First-principles data

1. SnCdTl2S4 (No. 121): r2SCAN calculated Eg 1.29 eV
2. Ti3Bi4O12 (No. 220): r2SCAN volume 16.6 Å³/atom; vs experimental value: Ti3Bi4O12 (Fmmm): volume 12.97 Å³/atom (diffraction)
3. Nb3B4Se (No. 187): r2SCAN enthalpy of formation -0.73 eV atom⁻¹
4. SnRa3O (No. 221), temperature: 300, bands: hse06: Boltzmann transport with scattering in proportion to the density of states (r2SCAN's bands fitted to HSE06's, with spin-orbit coupling) undoped Seebeck coefficient at 300 K (scattering rate proportional to the DOS) 44 μV/K
5. AlBeON (No. 160), temperature: 300, grain: 20: Boltzmann equation in r2SCAN average relative linewidth ⟨Γ/ω⟩ at 300 K from the r2SCAN phonon Boltzmann equation 11.64 %
6. AgCuSc2Te4 (P3m1), temperature: 900, bands: hse06, carriers: electrons, doping: 19: strained cells' levels (r2SCAN, without spin-orbit coupling) deformation potential Ξ of the conduction band 1.4 eV
7. Pt2Te (P63/mmc): r2SCAN enthalpy of formation -0.19 eV atom⁻¹
8. CdGe2As2Cl2 (No. 164): r2SCANh calculated Eg 1.77 eV
9. In2BrCl2 (No. 123): r2SCAN+rVV10 ρ 4.03 g/cm³, decomposition energy (negative if stable) 134 meV/atom, cohesive energy (E_coh) 2.83 eV atom⁻¹, density of states at the Fermi level 0.17 per eV per atom
10. V-phase AlSc2Si2, spin-orbit: if heavy: r2SCAN 300 K resistivity of 8-nm-wide square nanowires from r2SCAN, corrected for spin-orbit interaction where applicable 44.6 uOhm cm
11. AlNaAs4(102) surface (No. 62): r2SCAN+rVV10 surface energy σ 0.75 J/m^2
12. CaLaO4F (No. 8): HSE06 calculated Eg 5.51 eV
13. Nb3CuO8 (No. 14): HSE06 calculated Eg 1.78 eV; vs experimental value: band gap 1.3 eV (300 K)
14. BePdV6 (No. 200): r2SCAN shear modulus G 85 GPa, tensile modulus 216 GPa
15. NbCs3Te4 (No. 62), temperature: 300: r2SCAN+rVV10 κL along the highest-κ direction at 300 K (r2SCAN, BTE) 0.19 W/mK, average LTC at 300 K excluding isotope scattering, from r2SCAN Boltzmann transport calculations 0.18 W/mK, r2SCAN BTE 4ph share of heat-carrying phonon scattering at T = 300 K 22.2 %, r2SCAN BTE mean free path Λ50 at 50% thermal conductivity accumulation at 300 K 2.9 nm, lattice thermal conductivity along the a axis at 300 K from the Boltzmann transport equation with r2SCAN 0.17 W/mK, κ_lat,b (300 K, BTE, r2SCAN) 0.19 W/mK
16. BaGa2H (P3m1): PBEsol enthalpy of formation -0.42 eV atom⁻¹